Simulation summary

DFT-HSE06 gives WSnNaRb₄O₃F₉ (R3m) a calculated Eg of 5.1 eV.
r2SCAN+rVV10 predicts that the (001) surface of Ta2MoTe2 (I4/mmm) has a surface energy σ of 0.2 J/m².
DFT-r2SCAN gives CoNi₃La₈O₁₆ (C2/m) a calculated Eg of 1.3 eV.
r2SCAN+rVV10 gives InGa3Sb4 (Pmn21) a net spin moment of 0.0 μ_B/atom.
r2SCAN+rVV10 predicts that In₂La₅K₂Te₆ (P6₃mc) has a mass density of 5.55 g/cm^3, an E_hull (compound itself excluded from the hull) of 13 meV atom⁻¹, a cohesive energy of 4.45 eV/atom and a density of states at the Fermi level of 0.23 per eV per atom.
DFT-HSE06 predicts that BeK₂SiS₄ (P2/c) has a calculated Eg of 4.3 eV.
r2SCAN+rVV10 gives cubic cesium potassium antimonide a mass density of 3.54 g/cm^3, an E_hull (compound itself excluded from the hull) of -33 meV atom⁻¹ and a cohesive energy of 1.95 eV/atom.
DFT-r2SCAN predicts that Os₁₀Ta₃Zr₂Sc₅ (102) (I4/mmm) has a surface energy σ of 3.0 J/m².
DFT-r2SCAN gives Si₉O₂N₆ (P2₁) a mass density of 2.70 g/cm^3, an E_hull (compound itself excluded from the hull) of 66 meV atom⁻¹ and a cohesive energy of 5.76 eV/atom.
DFT-r2SCAN predicts that Zr₂Si₂SeS (P4mm) has a net spin moment of 0.0 μ_B/atom.
DFT-r2SCAN predicts that Ba24Zr3TcO31F (P4mm) has a G of 39 GPa and an elastic modulus of 98 GPa.
DFT-r2SCAN predicts that 1:2 ordered perovskite barium cobalt tantalate (remark: the magnetic order is undecided) has a largest atom-resolved magnetic moment of 2.61 μ_B, a Js of 0.00 T and an energy of the lowest non-ferromagnetic order relative to the ferromagnetic state of 0.0 meV per magnetic atom. Measurements on Ba3CoTa2O9 (P-3m1) find a saturation moment per atom of 0.1033 μB (hexagonal (trigonal) triple perovskite, powder, 2.1 K, magnetisation isotherm).
DFT-r2SCAN gives Mo₄Cs₅SbO₁₆ (P-1) a G of 10 GPa and an elastic modulus of 26 GPa.
DFT-r2SCAN gives Ni₂MgSi₂ (102) (I4/mmm) (spin-paired calculation) a surface energy σ of 1.4 J/m².
r2SCAN+rVV10 predicts that LiAgMg₂PdP₂O₁₂S (C2/c) has a volume per atom of 11 Å³/atom.
DFT-r2SCAN predicts that Y3Sc2Pt3 (P63/mcm) has a mass density of 8.88 g/cm^3, an E_hull (compound itself excluded from the hull) of 30 meV atom⁻¹, a cohesive energy of 5.78 eV/atom and a density of states at the Fermi level of 0.90 per eV per atom.